Simulation summary

cubic SnOSe (space group No. 198) by DFT (PBEsol) → density 6.908 g/cm³, mean distance to the nearest neighbour 2.329 Å, lattice constant a 5.901 Å, mean distance from the Sn site to its 3 nearest neighbours 2.150 Å
tetragonal GaIn2P3 (space group No. 119) by DFT (PBE) → volume 24 Å³ per atom
cubic KBiTi2O6 (space group No. 225), cell parameters taken from KBiHf2O6 by DFT (PBE) → calculated smallest direct gap 1.088 eV [measured: unstrained K0.5Bi0.5TiO3 (alloy, P4mm): optical gap 3.01 eV (ceramic, direct, (αhν)^2 plot, UV-visible Tauc plot)]
cubic MnPtSb (space group No. 216) by DFT (PBEsol) → formation energy -0.3 eV per atom
orthorhombic GeSi2O6 (space group No. 21), (010) biaxial strain, ε = +1.6% by DFT (PBEsol) → volume 15 Å³ per atom
monoclinic Ge2InSbTe5 (space group No. 8) by PW91 (remark: doubtful: the gap is so narrow that the bands may be inverted) → mean electron effective mass 0.29 electron masses
orthorhombic ordered Si0.25Ge0.75O2 (space group No. 71) by MS2 → hole mass (harmonic mean over directions) 1.294 m_e
TaZr2NbSi4 (space group Pmmm) by DFT (PBEsol) → lattice constant a 3.707 Å, lattice constant b 4.671 Å, lattice constant c 7.598 Å, density 7.176 g/cm³, mean distance to the nearest neighbour 2.653 Å
MgNb2O6 (space group Pbcn), +0.75% shear strain between [100] and [010] by DFT (PBEsol) → mean distance to the nearest neighbour 1.891 Å, shortest distance from O to its first shell of neighbours 1.805 Å, longest distance from O to its first shell of neighbours 2.302 Å
hexagonal BN (boron nitride) (space group No. 187) by DFT-LDA → volume 9 Å³ per atom [measured: BN (F-43m): volume 5.91 Å³/atom (diffraction)]
In2AsSb (space group R3m) by DFT (PBEsol) → volume 31 Å³ per atom
GdCo4As2 (space group P42/mnm) by PBE+U → largest spin moment on one atom 6.910 μB
LiCaGaAs2 (space group P3m1), -3.6% biaxial strain in the (0001) plane, other dimensions held by DFT (PBE) → energy relative to the unstrained cell 22.93 meV/atom, mean in-plane stress, positive in tension -5.011 GPa
PbTiO2S (space group P4/mmm) by vdW-DF-cx → shear modulus (Hill average) 69.50 GPa, Young's modulus (Hill average) 177.2 GPa, elastic constant C11 284.8 GPa, elastic constant C12 155.6 GPa, elastic constant C13 40.01 GPa
rhombohedral ordered In0.5Ga0.25Al0.25N (space group No. 160) by mBJ → hole mass (harmonic mean over directions) 0.537 m_e
Ni-diopside (CaNiSi2O6) by rigid-ion Morse (force field) → volume 11 Å³ per atom [measured: volume 10.88 Å³/atom (diffraction)]